DFT results

Q: What does EAM (force field) give for W (Pm-3n, #223) (+1% uniaxial strain along [110])?
A: The strain energy is 0.973 meV atom⁻¹ and the tension-positive uniaxial stress is 2.079 GPa.

Q: What does mBEEF give for WCo (Pmma, #51)?
A: The volume is 12 Å^3/atom.

Q: What does DFT (r2SCAN) give for GdIr2Ga2 (I4/mmm) (+2% uniaxial strain along [001])?
A: The net magnetization is 1.4 Bohr magnetons per atom.

Task: estimate the hybrid DFT (HSE06) result for Sr4Mn4SnGe3 (I4mm) (remark: not the ground state; doubtful).
Answer: volume 26 Å^3/atom

Task: estimate the DFT-PBEsol result for Ga2AlP2N (I-4m2).
Answer: transverse acoustic velocity v_T in polycrystalline form 3.766 km/s and θ_D from elastic constants 486.0 K

Task: estimate the DFT (LDA) result for Ca6Mg2N (Fm-3m).
Answer: bulk modulus 31 GPa

Q: What does DFT (r2SCAN) give for L21 Co2FeAl (-1% biaxial strain in the (001) plane)?
A: The DOS within ~0.2 eV of E_F is 0.267 states/eV per atom, the mean Fermi velocity ⟨v_F⟩ is 6.253 10⁵ m/s, the spin polarisation near the Fermi level is 40.06 %, the largest local magnetic moment (spin contribution) is 2.939 μB, the strain energy is 2.016 meV atom⁻¹ and the average in-plane stress (tensile positive) is -3.018 GPa.
Measurements on CoFe0.5Al0.5 (Pm-3m) find an ordered moment of 2.68 μB (film, 10 nm, for Fe, 300 K, XMCD sum rules).

Q: What does optB88-vdW give for VPd7 (I4/mmm) (-1% uniaxial strain along [110])?
A: The DOS within ~0.2 eV of E_F is 1.026 states/eV per atom.

Task: estimate the hybrid DFT (HSE06) result for ordered BeHgS0.5Te1.5 (Pmm2, #25) (-3% biaxial strain in the (001) plane, other dimensions held).
Answer: calculated electronic band gap 1.0 eV

Task: estimate the optB86b-vdW result for BaSnTe (P-6m2, #187).
Answer: calculated electronic band gap 0.0 eV

Q: What does hybrid DFT (HSE06) give for NaAgSe (P6_3/mmc, #194)?
A: The ΔH_f is -0.7 eV per atom.

Q: What does r2SCAN+D3(BJ) give for MgZn2O3 (Cmc21) (remark: doubtful: it includes the strain energy of another functional's geometry)?
A: The ΔH_f is -2.1 eV per atom.

Q: What does DFT-PBEsol give for Mg2PbS3 (P-3m1, #164)?
A: The calculated electronic band gap is 1.2 eV.

Task: estimate the B1WC result for Ba3MgO4 (P6_3/mmc, #194) (remark: doubtful: it includes the strain energy of another functional's geometry).
Answer: alloy formation enthalpy from the P63/mmc parent compounds BaO and MgO 331.6 meV atom⁻¹

Task: estimate the PET-OMAD-S (machine-learned potential) result for ordered Ba0.2Sr0.8O (C2/m, #12).
Answer: bulk modulus 82 GPa

Task: estimate the hybrid DFT (HSE06) result for Ta2NbWAg2 (Cmmm).
Answer: calculated electronic band gap 0.0 eV

Task: estimate the hybrid DFT (HSE06) result for KMgCuS2 (P2/c, #13) (+4.5% shear strain between [001] and [010]).
Answer: calculated minimum direct energy gap 3.664 eV

Q: What does DFT (r2SCAN) give for YAlO3 (R32, #155)?
A: The effective mass of electrons is 0.55 m_0.

Task: estimate the DFT (LDA) result for CdAl4P4Se (R3m).
Answer: effective mass of electrons 0.34 m_0

Q: What does PET-MAD-S 1.6 (machine-learned potential) give for CsTlGeCl5Br (Imm2)?
A: The volume is 29 Å^3/atom.

Task: estimate the r2SCAN+D3(BJ) result for ordered Hf0.8Zr0.2S1.8Te0.2 (P3m1, #156) (-1.5% uniaxial strain along [11-20]).
Answer: DOS within ~0.4 eV of E_F 0.169 states/eV per atom, strain energy 2.080 meV atom⁻¹ and tension-positive uniaxial stress -1.913 GPa

Task: estimate the DFT (r2SCAN) result for SnHfSi2O7 (C2, #5) (remark: doubtful).
Answer: direction-averaged hole mass m_h (harmonic mean) 1.940 m_0

Q: What does rVV10 give for Cd2Al2S2Se3 (P-3m1) (on the lattice of Mg2Al2S2Se3)?
A: The minimum optical phonon frequency ω_min at the Γ point (imaginary modes negative) is 37.41 cm^-1.

Q: What does GW (G0W0@HSE06) give for Zn2GeO4 (I-42m, #121)?
A: The calculated electronic band gap is 5.0 eV.
As measured, Zn2GeO4 (R-3) has a band gap of 4.68 eV.